r²SCAN run on iron(III) vanadate (FeVO4) (#22), on the lattice of FeNbO4 finished: largest atomic spin magnetic moment = 3.848 Bohr magnetons [experimental value: unstrained FeVO4 (P-1): ordered moment 4.51 μB (for Fe, the largest of three sites, along the ellipse's major axis, at 2 K, by neutron diffraction)]
PET-OMAD-S (machine-learned potential) run on Ba2BiNbO6 (#123), at 4 GPa finished: atomic volume = 15.1 Å³/atom
PET-MAD-S 1.6 (machine-learned potential) run on Ca5Cl2Br8 (#85) finished: lowest optical-branch frequency at the BZ center (negative for an imaginary mode) = 33.87 cm⁻¹
PET-OMAD-S (machine-learned potential) run on IrCu3Al8 (#21) (remark: without LO-TO splitting) finished: ω_max(Γ) = 341 cm⁻¹
GGA-PBE run on AlTaO4 (I-4m2), -2% biaxial strain in the (001) plane finished: E_strained − E_unstrained = 10.57 meV atom⁻¹, mean in-plane stress (negative in compression) = -7.045 GPa
HSE run on Ba3Zr2TiO9 (#123), +1% uniaxial strain along [110], other dimensions held finished: computed Eg (direct) = 3.406 eV
GGA-PBEsol run on Fe2CoNi (#10) finished: atomic volume = 10.7 Å³/atom
GGA-PBE run on Sc4GaN5 (R-3m) finished: hole effective mass mh* harmonically averaged over directions = 0.623 m_0
GGA-PBEsol run on Ge9SnSi2 (#8), +4.5% uniaxial strain along [010] finished: E_strained − E_unstrained = 16.32 meV atom⁻¹, uniaxial stress σ (positive in tension) = 4.735 GPa
DFT-LDA run on CoCuSb6 (#31) finished: electronic density of states near the Fermi level (within about 0.4 eV) = 0.508 states/eV per atom
DFT-LDA run on FeNiS4 (P2/m), -0.5% uniaxial strain along [100] finished: maximum first-shell S–neighbour separation r_max = 2.293 angstrom, average transverse strain = 0.139 %
r²SCAN run on Bi2RuFeO6 (#146) (remark: doubtful: the cells may be in different spin or electronic states, so their differences needn't come from the stated change) finished: electronic density of states near the Fermi level (within about 0.2 eV) = 0.358 states/eV per atom, spin polarization near EF = -99.98 %
DFT-LDA run on Pt2GeSi (#4) finished: mean Pt-site bond distance (CN = 13) = 2.944 angstrom
PBE+D3(BJ) run on AlBNSb (#187) (remark: doubtful) finished: electronic density of states near the Fermi level (within about 0.2 eV) = 0.071 states/eV per atom
revTPSS run on LiMn3Fe2O8 (#160), at 6 GPa finished: total magnetic moment per atom = 0.86 μB/atom
GGA-PBE run on W3MoO12 (#25), +1.6% uniaxial strain along [010] (remark: doubtful) finished: hole effective mass mh* harmonically averaged over directions = 1.714 m_0
GGA-PBE run on IrCo3Si4 (#146) finished: elastic stiffness constant C44 = 95.24 GPa, polycrystalline Poisson's ratio ν (Hill average) = 0.313, polycrystalline longitudinal sound velocity = 6.423 km s⁻¹, polycrystalline transverse sound velocity = 3.354 km s⁻¹, Debye temperature ΘD from the average sound velocity = 493.0 K
SevenNet-l3i5+D3(BJ) (machine-learned potential) run on CdMg3S2Se2 (#156), at 8 GPa finished: atomic volume = 22.0 Å³/atom
PET-OMAD-S (machine-learned potential) run on HfTi3Si2Ge2 (Pm) finished: atomic volume = 15.6 Å³/atom
r²SCAN run on ZrTiO4 (P-4m2) (remark: doubtful: it includes the strain energy of another functional's geometry) finished: E_form = -3.44 eV per atom [experimental value: ZrTiO4 (alloy, Pbcn): formation enthalpy -2024 kJ/mol (298.15 K, oxide-melt solution calorimetry)]
rev-vdW-DF2 run on hexagonal-diamond germanium, +2.4% biaxial strain in the (0001) plane finished: lowest optical-branch frequency at the BZ center (negative for an imaginary mode) = 47.14 cm⁻¹
DFT-LDA run on Ca3PTaO7 (I4mm) finished: electronic density of states near the Fermi level (within about 0.4 eV) = 0.061 states/eV per atom
GGA-PBEsol run on trigonal dilithium hexafluorozirconate, -0.5% biaxial strain in the (0001) plane (remark: doubtful) finished: electron effective mass m* = 4.40 m_0
SCAN run on Sc7InN8 (#10) finished: computed Eg (direct) = 0.788 eV